| compound | space group | case | theory | remark | result | observed |
|---|---|---|---|---|---|---|
| Cu4Ga3O8Sc | #10 | - | AM05 | - | theoretical widest gap near the Fermi level 1.139 eV; theoretical gap between filled and empty levels 1.139 eV | - |
| SnGe2SiO8 | Cmmm | neutral Sn-on-Ge antisite, 24-atom cell | HSE06@PBE | - | theoretical widest gap near the Fermi level 4.058 eV; theoretical gap between filled and empty levels 4.058 eV | - |
| GeO3Zn | #62 | Zn-site As, on 1 of 8 sublattice sites | DFT (PBEsol) | - | theoretical widest gap near the Fermi level 1.360 eV; theoretical gap between filled and empty levels 0.000 eV | - |
| Cd2O4Sn | #55 | Cd-site Co, on 1 of 8 sublattice sites | DD-r²SCANH | doubtful | theoretical widest gap near the Fermi level 2.659 eV | - |
| LaY3O6 | R3 | - | RS-DDH | - | theoretical widest gap near the Fermi level 6.463 eV; theoretical gap between filled and empty levels 6.463 eV | - |
| Ge2N2O | #36 | Ge-site In, on 1 of 16 sublattice sites | HSE06 hybrid DFT | - | theoretical widest gap near the Fermi level 3.218 eV; theoretical gap between filled and empty levels 0.515 eV; net spin moment of the cell 1 μB; largest spin moment on one atom 0.515 μB | - |
| Bi12GeO6S11 | #35 | - | HSE06 hybrid DFT | - | theoretical widest gap near the Fermi level 0.667 eV | - |
| ilmenite-type O3TiZn | - | Zn-site Co, on 1 of 8 sublattice sites | DD-r²SCANH | - | theoretical widest gap near the Fermi level 4.056 eV; theoretical gap between filled and empty levels 4.056 eV; net spin moment of the cell 3 μB; largest spin moment on one atom 2.737 μB | undoped O3TiZn (R-3): band gap 3.1 eV |
| As5Ga2In5P2 | #44 | - | TASK | - | theoretical widest gap near the Fermi level 1.066 eV; theoretical gap between filled and empty levels 1.066 eV | - |
| C16Ge2K6N18Pt3 | #1 | dopants close together | HSE06 hybrid DFT | - | theoretical widest gap near the Fermi level 3.835 eV; theoretical gap between filled and empty levels 3.835 eV; interaction energy of the pair (negative for attraction) 0.018 eV | - |
| ordered Hg0.5Zn0.5Se | #1 | - | r2SCAN meta-GGA | - | theoretical widest gap near the Fermi level 0.360 eV; theoretical gap between filled and empty levels 0.360 eV | - |
| chalcopyrite AgAlSe2 | - | - | rSCAN | - | theoretical widest gap near the Fermi level 1.733 eV; theoretical gap between filled and empty levels 1.733 eV | band gap 2.55 eV |
| β-O5V2 | - | - | DD-RSH-CAM | - | theoretical widest gap near the Fermi level 3.718 eV; theoretical gap between filled and empty levels 3.718 eV | O5V2 (Pmmn): band gap 2.2 eV |
| MgGeP2 | I-42d | - | HSE06 hybrid DFT | - | theoretical widest gap near the Fermi level 2.144 eV; theoretical gap between filled and empty levels 2.144 eV | MgGeP2 (sphalerite, F-43m): band gap 2.0 eV |
| La2O6SrZr | #146 | Zr-site Ti, on 1 of 4 sublattice sites | MS1 | - | theoretical widest gap near the Fermi level 4.173 eV; theoretical gap between filled and empty levels 4.173 eV | - |
| Al2As2InN | #119 | neutral vacant N site, supercell of 30 atoms | HSE06 hybrid DFT | - | theoretical widest gap near the Fermi level 0.371 eV; theoretical gap between filled and empty levels 0.000 eV | - |
| Li3O4Sb | #13 | O-site S (6-fold site), with 6.25% sulfur | DD-r²SCANH | - | theoretical widest gap near the Fermi level 4.853 eV; theoretical gap between filled and empty levels 4.853 eV | - |
| BaPbO3 | Imma | Se substituting for O (5-fold site), 1 in 18 | HSE06 hybrid DFT | - | theoretical widest gap near the Fermi level 0.576 eV; theoretical gap between filled and empty levels 0.576 eV | - |
| CsMg4Bi3 | P4/mmm | Zn substituting for Mg, 1 in 16 | r²SCAN+rVV10+SOC | - | theoretical widest gap near the Fermi level 0.332 eV; theoretical gap between filled and empty levels 0.332 eV | - |
| As4CdGeIn2 | #121 | - | revPBE0 | - | theoretical widest gap near the Fermi level 0.961 eV; theoretical gap between filled and empty levels 0.961 eV | - |
| brownmillerite Sr2In2O5 | Ima2 | P substituting for O (site 1 of 3), 1 in 20 | DFT (PBEsol) | - | theoretical widest gap near the Fermi level 0.980 eV; theoretical gap between filled and empty levels 0.000 eV | - |
| Cs4FeO3 | #2 | - | MS-PBEl | - | theoretical widest gap near the Fermi level 1.298 eV; theoretical gap between filled and empty levels 1.298 eV | - |
| O4SiZr | #141 | Si-site Mg, on 1 of 6 sublattice sites | B1WC | - | theoretical widest gap near the Fermi level 4.833 eV; theoretical gap between filled and empty levels 0.000 eV; net spin moment of the cell 2 μB; largest spin moment on one atom 0.316 μB | undoped O4SiZr (I41/amd): band gap 7.1 eV (estimate from synchrotron-excited luminescence spectra) |
| Al2As2InSb | #6 | - | TPSS | - | theoretical widest gap near the Fermi level 0.329 eV; theoretical gap between filled and empty levels 0.329 eV | - |
| In8S3Se3Te2 | #6 | - | HSE06+D3(BJ) | - | theoretical widest gap near the Fermi level 1.272 eV; theoretical gap between filled and empty levels 1.272 eV | - |
| BeTe5Zn4 | #160 | Zn-site Bi (site 3 of 4), on 1 of 16 sublattice sites | r²SCAN0 | doubtful | theoretical widest gap near the Fermi level 0.847 eV; net spin moment of the cell 1 μB | - |
| AlCu2InO4 | #44 | - | HSE06 hybrid DFT | - | theoretical widest gap near the Fermi level 2.462 eV; theoretical gap between filled and empty levels 2.462 eV | - |
| P2PtSi3 | #1 | - | EV93 | - | theoretical widest gap near the Fermi level 0.627 eV; theoretical gap between filled and empty levels 0.627 eV | - |
| ordered Cd0.625Zn0.375S | #156 | neutral vacant Zn site (site 3 of 3), supercell of 48 atoms | SOGGA | - | theoretical widest gap near the Fermi level 1.050 eV; theoretical gap between filled and empty levels 0.000 eV | - |
| AlAs4Ga2In | #38 | Al-site Be, on 1 of 4 sublattice sites | r2SCAN meta-GGA | - | theoretical widest gap near the Fermi level 0.926 eV; theoretical gap between filled and empty levels 0.000 eV | - |
| cubic Ge2In2O7 | - | In-site Hg, on 1 of 8 sublattice sites | HSE06 hybrid DFT | - | theoretical widest gap near the Fermi level 2.327 eV; theoretical gap between filled and empty levels 0.000 eV; net spin moment of the cell 1 μB; largest spin moment on one atom 0.162 μB | undoped Ge2In2O7 (C2/m): band gap 4.43 eV |
| Al10As5Ga2Sb6Si | #8 | dopants close together | HSE06 hybrid DFT | - | theoretical widest gap near the Fermi level 0.870 eV; theoretical gap between filled and empty levels 0.000 eV | - |